Computed values

lead metaniobate in No. 146, -0.5% biaxial strain parallel to (0001) by DFT-r2SCAN -> hole eff. mass (directional harmonic avg.) 2.045 m0, total energy per atom referenced to zero strain 0.711 meV/atom, average in-plane stress (σ<sub>xx</sub> + σ<sub>yy</sub>)/2 (tensile > 0) -1.159 GPa
lonsdaleite (carbon), +0.8% biaxial strain parallel to (0001) by DFT-PBE -> calculated bandgap energy 3.41 eV; vs expt.: unstrained C (diamond, Fd-3m): band gap 5.4 eV (300 K)
lithium carbonate in No. 12 by PBE+D4 (remark: doubtful) -> hole eff. mass (directional harmonic avg.) 2.382 m0
In2Ga3N5 in R3m by GFN1-xTB (tight binding) -> atomic volume 14.5 A^3/atom
cadmium sulphide in No. 225, in the unit cell of CaS by PBE0 -> calculated bandgap energy 1.53 eV; vs expt.: unstrained CdS (phase not stated): band gap 2.4 eV (direct, bulk)
BrCd<sub>4</sub>PTe<sub>2</sub> in No. 25, under uniaxial strain of +1.6% in the [100] direction by PW91 -> hole eff. mass (directional harmonic avg.) 0.352 m0, total energy per atom referenced to zero strain 1.040 meV/atom, uniaxial stress σ (positive in tension) 0.629 GPa
Al4TeSe2S, sheet, +2% uniaxial strain in its plane, at right angles to a shortest lattice vector by DFT-PBEsol -> calculated minimum vertical band gap 1.496 eV
CaS<sub>2</sub>Se<sub>2</sub>Sn<sub>3</sub> in No. 123, +2% biaxial strain parallel to (001) by r²SCANh -> calculated bandgap energy 0.00 eV
lithium niobite in No. 194, +1% biaxial strain parallel to (0001) by DFT-PBE -> unit cell dimension a 2.948 angstrom, cell parameter along the c axis 10.49 angstrom, mass per unit volume 5.546 g/cm3, mean nearest-neighbor separation 2.146 angstrom, shortest bond length from Li to its first coordination sphere 2.143 angstrom, longest Li bond length in the first coordination shell 2.143 angstrom; vs expt.: unstrained LiNbO2 (P63/mmc): a = 2.9, c = 10.46 Å (experimental value quoted from earlier work)
VSnSe4 in P-3m1 by PBE+D3(BJ) -> formation energy from the elements -0.44 eV per atom
ordered KCl<sub>0.5</sub>Br<sub>0.5</sub> in No. 166, +1.5% biaxial strain parallel to (0001) by DFT-PBE -> atomic volume 35.6 A^3/atom
Ga<sub>4</sub>S<sub>2</sub>SeTe in No. 156, -1% biaxial strain parallel to (0001) by PBEsol+D3(BJ) -> calculated minimum vertical band gap 0.295 eV
TiAl in P4/nmm, -0.5% uniaxial strain along [100] by rSCAN (remark: doubtful: the cell isn't fully relaxed) -> DOS within ~0.2 eV of E<sub>F</sub> 0.891 states/eV per atom, average Fermi velocity 2.689 10⁵ m/s, total energy per atom referenced to zero strain 0.277 meV/atom, uniaxial stress σ (positive in tension) -0.758 GPa
silicon carbide in No. 8, under uniaxial strain of +0.8% in the [010] direction by DFT-PBE -> DOS within ~0.2 eV of E<sub>F</sub> 0.196 states/eV per atom, total energy per atom referenced to zero strain 0.544 meV/atom, uniaxial stress σ (positive in tension) 1.933 GPa
La2FeAlO6 in P4/mmm by DFT-HSE06 -> calculated bandgap energy 0.00 eV
Na3H6PO7 in R3 by MACE-MPA-0 (machine-learned potential) -> VRH shear modulus G 18.84 GPa, modulus of elasticity (Hill average) 49.33 GPa, stiffness matrix element C11 68.12 GPa, stiffness matrix element C12 27.61 GPa, stiffness matrix element C13 26.63 GPa, stiffness matrix element C33 92.63 GPa
ordered Sn<sub>0.5</sub>Si<sub>0.5</sub>O<sub>2</sub> in No. 3, under uniaxial strain of -2% in the [010] direction by DFT-r2SCAN -> longest Si bond length in the first coordination shell 1.645 angstrom, avg. transverse strain ε<sub>T</sub> 0.393 %
Co2Ni3Si10 in Immm by DFT-PBEsol -> atomic volume 12.7 A^3/atom
HfO<sub>6</sub>RuSr<sub>2</sub> in No. 12 by SevenNet-l3i5 (machine-learned potential) -> atomic volume 13.2 A^3/atom
Co3Ni4Cu in P4mm by PET-OMat-S (machine-learned potential) -> stiffness matrix element C44 124.2 GPa
HfN<sub>3</sub>Nb<sub>2</sub> in No. 139 by MACE-MPA-0 (machine-learned potential) -> atomic volume 11.3 A^3/atom
vanadium mononitride in No. 225, pressure: 9 GPa by DFT-PBE -> atomic volume 8.5 A^3/atom; vs expt.: VN (Fm-3m) at ambient pressure: volume 8.82 Å³/atom (293 K, diffraction)
zinc-blende Si<sub>0.5</sub>Ge<sub>0.5</sub> in No. 216, pressure: 4 GPa by HSE06@PBE -> calculated bandgap energy 0.99 eV; vs expt.: Si0.5Ge0.5 (alloy, amorphous): optical gap 1.45 eV (film, hydrogenated a-Si,Ge:H, about 50 at.% Ge, glow discharge, Tauc plot)
magnesium aluminum oxide in No. 139 by MACE-MPA-0 (machine-learned potential) -> formation energy from the elements -2.05 eV per atom; vs expt.: MgAl2O4 (spinel, Fd-3m): formation enthalpy -2303.6 kJ/mol (298 K)